[GGA-PBEsol] Ge9 Si4 Sn3 (P3m1, trigonal), B incorporated on the Si sublattice (B_Si) (next to 1 Ge and 3 Sn), 8.33% B: unit-cell parameter a = 4.043 Å, c-axis lattice parameter = 26.79 Å, ⟨d⟩ from the doped site to its 4 NNs = 2.216 Å, change in cell volume per atom = -1.977 %
[HSEsol] Al2 As3 Ga1 In3 P3 (Cm, monoclinic) (remark: doubtful: it includes the strain energy of another functional's geometry): alloy formation enthalpy from the R3m parent compounds InAlPAs and InGaPAs = 0.126 meV/atom
[GGA-PBE] Zn3CdO4 (Pm-3m): formation energy per atom = -1.13 eV atom⁻¹
[PBEsol+D3] Al1 B1 N2 (P3m1, trigonal), neutral Al-on-B antisite (Al_B), under -1% of biaxial strain in the (0001) plane, 36-atom cell: theoretical HOMO-LUMO gap = 3.949 eV
[DFT-LDA] Al1 N5 Sc4 (100) surface (C2/m, monoclinic), 18.2 Å film (remark: doubtful: it includes the strain energy of another functional's geometry): surface formation energy = 3.68 J m-2
[GGA-PBEsol] CoPdNi (P3m1), (11-20) surface, 6.5 Å film: net magnetization = 0.97 μB per atom
[PBE+D3(BJ)] In2 Se1 Te1 (R3m, rhombohedral), sheet, 1 layer: cleaving energy = 0.31 J m-2
[PBE+D3(BJ)] HfZrS4 (C2/m) (remark: doubtful): conduction-band effective mass = 0.59 m₀
[optB86b-vdW] BP (boron phosphide) (P-6m2, hexagonal): volume = 16.0 A^3/atom; vs observed: BP (F-43m): volume = 11.68 Å³/atom (diffraction)
[GGA-PBE] As2 In3 N1 (P3m1, trigonal) (remark: doubtful: it includes the strain energy of another functional's geometry): formation energy per atom = 0.09 eV atom⁻¹
[GGA-PBE] As2 Ga4 In3 P5 (Cm, monoclinic), neutral As-on-Ga antisite (As_Ga) (site 2 of 4), 28-atom cell, from the pure elements: defect formation energy = 2.04 eV
[GGA-PBE] B27-titanium monoboride, C incorporated on the B sublattice (C_B), 1 in 16: ΔE_sub = 0.30 eV
[GGA-PBEsol] GaF3 (R-3c), neutral Ga interstitial, 32-atom cell: largest host-atom relaxation distance = 0.341 Å
[AM05] Al1 As1 In1 Sb1 (R3m, rhombohedral), neutral Al vacancy (V_Al), 28-atom cell, from the pure elements (remark: doubtful: it includes the strain energy of another functional's geometry): defect formation energy = 1.01 eV
[optB88-vdW] Ti2Cl3IBr2 (Pm): volume = 27.4 A^3/atom
[GGA-PBEsol] C1 Ge1 Pb1 Si1 (R3m, rhombohedral) (remark: doubtful: it includes the strain energy of another functional's geometry): formation energy per atom = 0.61 eV atom⁻¹
[GGA-PBE] TiSnO4 (I-4m2), (100) surface, 3.9 Å film: surface formation energy = 0.54 J m-2
[HSE06@PBE] alpha-CsCl (Pm-3m), (110) surface, 17.2 Å film: theoretical energy band gap = 5.69 eV; vs observed: bulk CsCl (Pm-3m): band gap = 8.3 eV
[PBE+D3(BJ)] Cd1 Pb1 S2 (10-10) surface (R-3m, rhombohedral), 3.5 Å film: ionization potential (IP) = 4.30 eV
[GGA-PBEsol] C4 Si1 Sn3 (P-43m, cubic): unit-cell parameter a = 4.858 Å
[MACE-MPA-0 (machine-learned potential)] HgZnO2 (P3m1), P substituting for O (4-fold site), 1 in 18: ΔE_sub = 2.28 eV
[GGA-PBEsol] Al3InGa4Sb8 (P1): volume = 29.5 A^3/atom
[DFT-LDA] Al2 As1 B1 Ga3 Sb5 (P1, triclinic), neutral H at an interstitial site (H_i), 24-atom cell, from the pure elements: defect formation energy = 0.12 eV
[r2SCAN+D3(BJ)] 4H-tin disulfide, sheet, 2 layers: theoretical minimum direct band gap = 1.993 eV; vs observed: bulk SnS2 (CdI2 type (C6), P-3m1): smallest direct gap = 2.88 eV (direct transition, optical absorption)
[GGA-PBE] theta-aluminum oxide (001) surface, 10.9 Å film (remark: doubtful: it includes the strain energy of another functional's geometry): surface formation energy = 1.78 J m-2; vs observed: Al2O3 (phase not stated): mean surface energy = 0.905 J/m² (face)
[r²SCAN] pyrite palladium diselenide (110) surface, 6.7 Å film (remark: doubtful: it includes the strain energy of another functional's geometry): surface formation energy = 0.57 J m-2
[DFT-LDA] In5GaTe2Se4 (Cm), sheet, 1 layer: theoretical energy band gap = 1.02 eV
[BLYP] Al3 Cu1 Ir1 Ni1 (110) surface (P4mm, tetragonal), 8.4 Å film: N(E) within ~0.2 eV of E_F = 0.386 states/eV per atom
[HSE06@PBE] Al1 As2 Ga3 P2 (010) surface (Cm, monoclinic), 9.8 Å film: theoretical energy band gap = 1.54 eV
[HSE] GaS, neutral Ga vacancy in a sheet, 36-atom cell (remark: doubtful): total spin magnetic moment of the cell = 1 μB
[r2SCAN+rVV10] face-centered cubic iridium (110) surface, 12.2 Å film (remark: doubtful: it includes the strain energy of another functional's geometry): surface formation energy = 3.50 J m-2
[PBE+D3(BJ)] Hg2 O4 Si1 (Fddd, orthorhombic): unit-cell parameter a = 6.591 Å, b lattice parameter = 11.07 Å, c-axis lattice parameter = 11.24 Å, density ρ = 7.987 g/cm3, average nearest-neighbor distance ⟨d_NN⟩ = 1.764 Å, mean interlayer d-spacing = 2.768 Å